- trigonal BaZnO2 (barium zinc oxide) (P3_121): vdW-DF-cx V/N 17 Å3/atom; vs measured: volume = 17.00 Å³/atom (diffraction)
- rhombohedral InScSb2S6 (R3m), -1.5% biaxial strain in the (0001) plane: rVV10 V/N 23 Å3/atom
- tetragonal Ti-Cu-Pd compound Ti2CuPd5 (I4/mmm), -1.2% biaxial strain in the (001) plane: CHGNet 0.3.0 (machine-learned potential) V/N 15 Å3/atom
- scheelite-type VYO4: r²SCAN V/N 12 Å3/atom; vs measured: VYO4 (I41/amd): volume = 13.28 Å³/atom (diffraction)
- rhombohedral Mg2CdHg2Te5 (magnesium cadmium mercury telluride) (R3m): LDA V/N 33 Å3/atom
- hexagonal PbTe (lead telluride) (P6_3/mmc), -0.8% uniaxial strain along [11-20]: PBEsol0 V/N 34 Å3/atom; vs measured: unstrained PbTe (Fm-3m): volume = 33.61 Å³/atom (298 K, diffraction)
- monoclinic Mg3Sr2AsP7 (Cm): GGA-PBEsol V/N 21 Å3/atom
- cubic Li-Ti-Ir-Sn compound LiTiIrSn (F-43m): r2SCAN+D3(BJ)-ATM V/N 15 Å3/atom
- monoclinic YSc5C4 (yttrium scandium carbide) (C2/m): GGA-PBEsol V/N 17 Å3/atom
- hcp Hf (P63/mmc), +1% biaxial strain in the (10-10) plane: TPSS V/N 22 Å3/atom; vs measured: unstrained Hf (P63/mmc): volume = 22.35 Å³/atom (diffraction)
- MgTi4InN2 (P-6m2): MS-B86bl V/N 15 Å3/atom
- orthorhombic AlGaNSb (Pmc2_1): GGA-PBEsol V/N 18 Å3/atom
- tetragonal Ga2GeTe (I-42d), +3% biaxial strain in the (001) plane: GGA-PBEsol V/N 27 Å3/atom
- monoclinic Sc-Ta-Ir compound ScTaIr2 (Pm): SevenNet-l3i5 (machine-learned potential) V/N 16 Å3/atom
- monoclinic Sr2CaZr3N6 (strontium calcium zirconium nitride) (C2/m): PET-OMat-S (machine-learned potential) V/N 14 Å3/atom
- cubic Gd-Co-Sn compound Gd3CoSn (Pm-3m): GGA-PBEsol V/N 26 Å3/atom